Simulation summary

KFe₂SbO₅ (space group P2/c, monoclinic) | r2SCAN+U | density 4.31 g/cm³ | energy above competing phases 63 meV/atom
Ba₃Fe₂O₆ (space group I4/mmm, tetragonal) | hybrid DFT (HSE06) | band gap by HSE06 2.99 eV
Rb₂O₃ (space group I4̄3d, cubic) | DFT (PBE) | magnetic moment 0.20 μB/atom
Rb3Cr4F12 (space group P1) | r2SCAN+U | formation energy -2.90 eV/atom
Ti2InC (space group P63/mmc) | r2SCAN+rVV10 | formation energy -0.81 eV/atom
K₄Au(N₃)₂Cl (space group P3̄m1, trigonal) | r2SCAN+rVV10 | magnetic moment 0.00 μB/atom
RbFeMo2O8 (space group P-3m1) | DFT (r2SCAN) | density 3.65 g/cm³ | energy above competing phases -6 meV/atom | cohesive energy 5.37 eV/atom
CaLaNi₁₀ (space group P4̄m2, tetragonal) | DFT (r2SCAN) | largest atomic moment 1.02 μB | magnetisation 0.41 T | size of the spin polarisation at Fermi level 76 % | lead of parallel spins over the best other order 16 meV per magnetic atom
KLa(CO₃)₂ (space group I4̄2d, tetragonal) | hybrid DFT (HSE06) | calculated least direct gap 6.64 eV
Ni₂F₅ (space group C2/c, monoclinic) | DFT (PBE) | volume 11.7 Å³/atom
BaP₂O₆ (space group C2, monoclinic) | DFT (r2SCAN) | magnetic moment 0.00 μB/atom
Ti₃PO₂ (space group Cmcm, orthorhombic) | DFT (PBE) | bulk modulus 172 GPa
(ClO₂)IrF₆ (space group Pmmn, orthorhombic) | r2SCAN+rVV10 | density 4.31 g/cm³ | energy above competing phases 45 meV/atom | cohesive energy 3.14 eV/atom
Cs₃TaSe₅ (space group P6₃/m, hexagonal) | r2SCAN+rVV10 | formation energy -1.18 eV/atom
Ba₃TiS₅ (space group I4/mcm, tetragonal) | r2SCAN+rVV10 | energy to give off solid S 1.90 eV per S atom | mass that the first step gives off as S 5.2 %
Ta₉C₃P₂S₃ (space group P3m1, trigonal) | r2SCAN+rVV10 | formation energy -0.89 eV/atom
NaBiTc2O6 (space group Pmc21) | DFT (r2SCAN) | largest atomic moment 1.41 μB | magnetisation 0.00 T | lead of parallel spins over the best other order -255.6 meV per magnetic atom
tetragonal YPO₄ | DFT (r2SCAN) | calculated band gap 6.59 eV [expt.: optical gap = 8.55 eV (powder, 7 K, exciton peak in VUV luminescence excitation spectrum)]
ScPO₄ (space group F4̄3m, cubic) | DFT (r2SCAN) | volume 21.7 Å³/atom [expt.: ScPO4 (I41/amd): volume = 10.50 Å³/atom (diffraction)]
CuFe₃O₆ (space group R3̄, rhombohedral) | hybrid DFT (HSE06) | calculated least direct gap 1.89 eV
Cs₂ZnBr₄ (space group Pnma, orthorhombic) | HSEsol | calculated least direct gap 5.06 eV | density 4.10 g/cm³ | energy above competing phases -18 meV/atom
Ni20AlB14 (space group Fm-3m) | DFT (r2SCAN) | magnetic moment 0.00 μB/atom
SrY₂S₄ (space group Pnma, orthorhombic) | r2SCANh | calculated least direct gap 2.82 eV | density 3.80 g/cm³ | energy above competing phases -38 meV/atom [expt.: band gap = 3.1 eV (orthorhombic), density = 3.82 g/cm³ (orthorhombic, X-ray density)]
H₆P₃O₅Cl₃ (space group P1, triclinic) | r2SCAN+D3 | volume 14.9 Å³/atom
TlBi2O4Br (space group Pba2) | r2SCAN+rVV10 | formation energy -1.00 eV/atom
BaFe₂CdAs₂ (space group P4mm, tetragonal) | the learned potential PET-OMATPES, at its own relaxed structure and not DFT's | volume in a learned potential, at its own relaxed structure 22.41 Å³ per atom | formation energy in a learned potential, at its own relaxed structures -0.422 eV per atom | energy above rivals in a learned potential, at its own relaxed structures 175 meV per atom
KNi₂O₄ (space group P2₁/m, monoclinic) | r2SCAN+rVV10 | density 4.27 g/cm³ | cohesive energy 4.48 eV/atom
Cs₃Cu₂Br₅ (space group P2₁/m, monoclinic) | DFT-LDA | formation energy -1.20 eV/atom
Rh₅Cu₂Ga₃ (space group R3̄m, rhombohedral) | DFT (r2SCAN) | volume 13.2 Å³/atom
Fe₆Ge₂P (space group P6̄2m, hexagonal) | DFT (PBE) | largest atomic moment 2.28 μB | magnetisation 1.24 T | size of the spin polarisation at Fermi level 81 % | lead of parallel spins over the best other order 87 meV per magnetic atom
Ti₂Sn (space group I4/mmm, tetragonal) | DFT (PBE) | volume 19.3 Å³/atom [expt.: Ti2Sn (P63/mmc): volume = 17.81 Å³/atom (diffraction)]
NaTl₂Bi (space group P4/mmm, tetragonal) | DFT (r2SCAN) | density 9.07 g/cm³ | energy above competing phases 45 meV/atom | cohesive energy 2.04 eV/atom | states at Fermi level 0.61 per eV per atom